Calculated properties

Within r²SCAN, Ga₆GeAs₄TeSe₄ (No. 1) is found to have a ΔEf of -0.5 eV atom⁻¹.
TmTe (Fm-3m) was studied in r²SCAN+rVV10, where its mass density equals 9.01 g/cc, its energy relative to the most stable decomposition products equals 42 meV/atom and its DOS at the Fermi level equals 0.52 per eV per atom.
Within GGA-PBEsol, the Hf₂O(0001) surface (No. 162) is found to have a vacuum work function of 4.0 eV.
CuBS₂ (No. 161) was studied in r²SCAN, where its calculated bandgap equals 1.4 eV. Experiment gives CuBS2 (I-42d) a band gap of 3.61 eV (powder, UV-Vis diffuse reflectance).
Within HSE, SrFe₂O₄ (No. 62) is found to have a calculated direct band gap of 2.91 eV.
Within GGA-PBEsol, BaAg9 (C2/m) is found to have a mass density of 8.60 g/cc, an energy relative to the most stable decomposition products of 80 meV/atom and a DOS at the Fermi level of 0.27 per eV per atom.
Within r²SCAN, SmPd5Ag4 (P4/mmm) is found to have a lowest principal value of ρe-ph at 300 K from the r2SCAN functional of 7.19 micro-ohm cm.
Within r²SCAN+rVV10, K₂ZrSb₂Se₆ (No. 12) is found to have a bulk modulus B of 33 GPa.